Calculated properties

As measured, Ca3SiO (Imma) has a = 6.668, b = 9.43, c = 6.668 Å (single crystal, 295 K, single-crystal XRD, on the paper's own axes). When Ca3SiO in Imma, No. 74 (-4.5% biaxial strain parallel to (010)) is calculated with r2SCAN meta-GGA, the unit-cell edge length a is 6.351 Å, the unit-cell parameter b is 9.604 Å, the c is 6.375 Å, the ρ is 2.807 g/cm3, the average distance from each atom to its closest neighbor is 2.440 Å and the minimum first-shell coordination distance d_min of Si is 3.023 Å. When C6H11NO5 in P1, No. 1 (+1.5% [010] uniaxial strain) is calculated with r2SCAN+D3(BJ), the unit-cell edge length a is 5.369 Å, the unit-cell parameter b is 5.876 Å, the c is 6.489 Å, the ρ is 1.604 g/cm3, the average distance from each atom to its closest neighbor is 1.078 Å and the minimum first-shell coordination distance d_min of N is 1.035 Å. We ran r2SCAN meta-GGA on NbW2Mo4 in I4mm, No. 107 and found that its unit-cell edge length a is 3.176 Å, its c is 22.31 Å, its ρ is 12.46 g/cm3 and its average distance from each atom to its closest neighbor is 2.735 Å. We ran r2SCAN meta-GGA on TiAu3 in Pmmn, No. 59 and found that its unit-cell edge length a is 4.733 Å, its unit-cell parameter b is 5.907 Å, its c is 4.845 Å, its ρ is 15.66 g/cm3 and its average distance from each atom to its closest neighbor is 2.794 Å. When NbRuIr2 in P4/mmm, No. 123 is calculated with r2SCAN meta-GGA, the unit-cell edge length a is 3.885 Å, the c is 3.907 Å, the ρ is 16.28 g/cm3 and the average distance from each atom to its closest neighbor is 2.747 Å. We ran HSE06 hybrid DFT on Rb2TiBrCl5 in I4mm, No. 107 (+2.25% [110] uniaxial strain) and found that its unit-cell edge length a is 7.293 Å, its c is 10.20 Å, its ρ is 2.915 g/cm3, its average distance from each atom to its closest neighbor is 2.639 Å, its minimum first-shell coordination distance d_min of Ti is 2.329 Å and its distance from Ti to its farthest first-shell neighbor is 2.528 Å. We ran r2SCAN meta-GGA on CoRuNi4Zn2C2 in I4/mmm, No. 139 and found that its unit-cell edge length a is 5.311 Å, its c is 7.615 Å, its ρ is 8.497 g/cm3 and its average distance from each atom to its closest neighbor is 2.030 Å. We ran r2SCAN meta-GGA on Ti6Al3C2N in P6322, No. 182 (+1.5% biaxial strain parallel to (0001)) and found that its unit-cell edge length a is 5.343 Å, its c is 13.51 Å, its ρ is 4.038 g/cm3, its average distance from each atom to its closest neighbor is 2.293 Å, its minimum first-shell coordination distance d_min of Al is 2.860 Å and its distance from Al to its farthest first-shell neighbor is 3.087 Å. When WMoSeTe3 in P3m1, No. 156 is calculated with rev-vdW-DF2, the unit-cell edge length a is 3.472 Å, the c is 27.71 Å, the ρ is 8.514 g/cm3 and the average distance from each atom to its closest neighbor is 2.688 Å. When Mg2PbSnSe4 in Pmm2, No. 25 is calculated with DFT (PBEsol), the unit-cell edge length a is 4.022 Å, the unit-cell parameter b is 5.859 Å, the c is 8.196 Å, the ρ is 5.936 g/cm3 and the average distance from each atom to its closest neighbor is 2.775 Å. We ran r2SCAN meta-GGA on MgYAu2 in P63/mmc, No. 194 and found that its unit-cell edge length a is 4.635 Å, its c is 9.052 Å, its ρ is 10.00 g/cm3, its average distance from each atom to its closest neighbor is 2.848 Å and its minimum pair distance r_min around Au sites is 2.785 Å. When Al2B3P4As in R3m (-3% biaxial strain in the (0001) plane) is calculated with r2SCAN meta-GGA, the unit-cell edge length a is 3.387 Å, the c is 44.30 Å, the ρ is 3.228 g/cm3, the average distance from each atom to its closest neighbor is 2.070 Å, the minimum first-shell coordination distance d_min of Al is 2.222 Å and the distance from Al to its farthest first-shell neighbor is 2.376 Å.